Calculations on Na2CdGe2Se6 (Cc) with DFT-HSE06 yield a lattice constant a of 7.785 Å, a lattice constant b of 13.311 Å, a lattice constant c of 12.276 Å and a cell angle β of 99.28 degrees. With DFT-PBE, we obtain for sodium metaborate (R3̄c, no. 167) a lattice constant a of 11.986 Å and a lattice constant c of 6.594 Å. In experiments on it, a = 11.94, c = 6.49 Å. Calculations on tetragonal TlInTe2 (I4/mcm) with HSE06+D3 yield a lattice constant a of 8.310 Å and a lattice constant c of 7.115 Å. Experiment gives TlInTe2 (I4/mcm) a = 8.494 Å. Calculations on chalcopyrite lithium indium ditelluride with HSE06+D3 yield a lattice constant a of 6.288 Å and a lattice constant c of 12.463 Å. Measurements on it find a = 6.398, c = 12.46 Å (chalcopyrite). Calculations on SnP₂S₆ (R3, no. 146) with DFT (LDA) yield a lattice constant a of 5.920 Å and a lattice constant c of 18.806 Å. Experiment gives it a = 5.999, c = 19.424 Å (layered rhombohedral R3, hexagonal setting). Calculations on Nb₅Ge₃ (I4/mcm, no. 140) with SCAN yield a lattice constant a of 10.159 Å and a lattice constant c of 5.114 Å. Measurements on it find a = 10.148, c = 5.152 Å (α, Mo5Si3 type). Calculations on AuCu3-type YPt₃ with B3LYP yield a lattice constant a of 4.163 Å. When YPt3 (Pm-3m) is measured, a = 4.075 Å (ordered Cu3Au type). With PBE+D3, we obtain for C15 ErPt₂ a lattice constant a of 7.577 Å. When it is measured, a = 7.575 Å (diffraction).